Calculated properties

bismuth sulfide (BiS2) (C2/m, monoclinic), at 1 GPa / r2SCAN / orientationally averaged effective hole mass (harmonic average): 0.324 m_e
iron zinc silicide (Fe2ZnSi) (P4/mmm, tetragonal), ε_[001] = +3%, uniaxial / PBEsol / orbital moment of the most magnetic element: 0.032 μB / energy relative to the unstrained structure: 4.604 meV atom⁻¹ / uniaxial stress (+ tensile, − compressive): 4.484 GPa
Cu1 Fe1 Ga2 Ir2 Ti2 (P-4m2, tetragonal), ordered, space group P-4m2, 67% unlike pairs / PBEsol / DOS near E_F (about ±0.4 eV): 0.471 states/eV per atom / total energy with respect to the P-4m2 configuration with 100% unlike-atom pairs: 33.46 meV atom⁻¹
barium lead titanium oxide (BaPbTi2O6) (Amm2, orthorhombic), at 10 GPa / HSE06 / calculated E_g^dir: 3.276 eV
ordered Ga0.75Al0.25P0.5As0.5 (Fmm2, orthorhombic), (100) in-plane biaxial strain of +0.5% / HSE06 / d_max from P to its first coordination shell: 2.393 Å / strain component in the direction normal to (100): -0.264 %
intermetallic CoIrPt4Al8 (C2/m, monoclinic), (010) in-plane biaxial strain of -0.8% / HSE06 / calculated E_g: 0.00 eV
C1 Si1 (P3m1, trigonal), shear strain of +2.25% between the [11-20] and [0001] directions / r2SCAN / m_e*: 0.35 m_e; vs measured: unstrained C1 Si1 (phase not stated): electron mass = 0.6 m_e (mean value)
Re1 S4 Se2 W2 (Cm, monoclinic), at 4 GPa / vdW-DF2 / atomic volume: 19.8 Å³ per atom
silver bismuth fluoride (AgBiF4) (Pmn2_1, orthorhombic) / PBEsol / atomic volume: 14.2 Å³ per atom
zinc indium aluminum selenide (Zn3InAlSe6) (R3, rhombohedral) / PBEsol / atomic volume: 24.2 Å³ per atom
Na1 Sb1 Te2 (R3m, rhombohedral) / rMGGAC / calculated E_g^dir: 1.538 eV; vs measured: Na1 Sb1 Te2 (alloy, Fm-3m): band gap = 0.47 eV
hafnium tantalum telluride (Hf2TaTe6) (C2/m, monoclinic) / optB88-vdW / DOS near E_F (about ±0.2 eV): 0.467 states/eV per atom
magnesium aluminum tantalum oxide (Mg2AlTaO6) (R3, rhombohedral), fixed Mg2ScTaO6 cell / HSE06 / calculated E_g^dir: 6.135 eV
Mg2HfAu2Ga2 (R-3m) / PBEsol / atomic volume: 18.3 Å³ per atom
Bi2O3 (P-421c), -0.5% uniaxial strain along [110] / HSE06 / calculated E_g: 2.82 eV; vs measured: unstrained Bi2O3 (β, tetragonal, P-421c): band gap = 2.58 eV
Ge1 Pt1 Si1 Zr2 (I4/m, tetragonal) / PET-OMat-S (machine-learned potential) / bulk modulus B: 150 GPa
B1 CdO, +2.25% axial strain along [001] at fixed cross-section / HSE03 / calculated E_g^dir: 1.755 eV; vs measured: unstrained CdO (Fm-3m): smallest direct gap = 2.3 eV (approximate)
palladium nickel indium antimonide (PdNi2InSb) (P3m1, trigonal) / PBEsol / atomic volume: 16.1 Å³ per atom
zirconium mercury antimonide (ZrHg2Sb) (I-4m2, tetragonal) / HSE06 / DOS near E_F (about ±0.2 eV): 0.389 states/eV per atom / ⟨v_F⟩: 5.699 10⁵ m/s
Al3 In3 S4 Se2 (P1, triclinic) / PBE0 / calculated E_g^dir: 1.735 eV
Sn3Ge3Se5Te (P4mm), -0.8% biaxial strain in the (001) plane / HSE06 / calculated E_g^dir: 0.512 eV / energy relative to the unstrained structure: 1.704 meV atom⁻¹ / ⟨σ_∥⟩ (tension positive): -1.213 GPa
CuAgN2C2O2 (P-1), P-1 order with 0% unlike pairs / HSE06+D3(BJ) / calculated E_g: 0.00 eV
Pd5PbSb (P4/mmm) / r2SCAN / reflectivity R(λ = 589 nm): 65.15 % / absorption index k at 589 nm: 3.967 / refractive index n (λ = 193 nm): 1.342 / absorption index k at 193 nm: 1.748
intermetallic Co2NiIn3 (I4/mmm, tetragonal), ordered, space group I4/mmm, 56% unlike pairs / MS1 (remark: doubtful: it includes the strain energy of another functional's geometry) / energy relative to the ordered P4/mmm structure: -22.86 meV atom⁻¹
intermetallic Al6Sn5 (R-3c, rhombohedral) / HSE06 (remark: doubtful: it includes the strain energy of another functional's geometry) / heat of formation: 0.12 eV/atom
barium zirconium oxide (Ba2ZrO4) (I4/mmm, tetragonal), fixed Ba2AlO4 cell / PBEsol / bulk modulus B: 226 GPa
intermetallic WPd7 (Fm-3m, cubic) / PET-OMat-S (machine-learned potential) / atomic volume: 15.2 Å³ per atom
TiPt2Al (P4/mmm), on the lattice of TiCu2Al / HSE12 / DOS near E_F (about ±0.2 eV): 0.476 states/eV per atom / ⟨v_F⟩: 4.814 10⁵ m/s
cesium silver germanide (Cs3AgGe4) (Pmmn, orthorhombic) / HSE06@PBE / calculated E_g: 1.43 eV
V2Mn3Co (R-3m) / SevenNet-0 (machine-learned potential) / elastic stiffness c44: 42.74 GPa / Poisson's ratio (Voigt–Reuss–Hill average): 0.379 / longitudinal acoustic velocity (polycrystalline average): 6.477 km/s / transverse sound velocity v_t of the polycrystalline aggregate: 2.864 km/s / θ_D from elastic constants: 425.1 K
intermetallic CoNi3 (I4/mmm, tetragonal) / PET-OMat-S (machine-learned potential) / lowest zone-centre optic mode frequency (negative when imaginary): 153.8 cm-1
FeCo2Ni2 (R3m), -1.5% biaxial strain in the (0001) plane / MACE-MPA-0 (machine-learned potential) / atomic volume: 10.9 Å³ per atom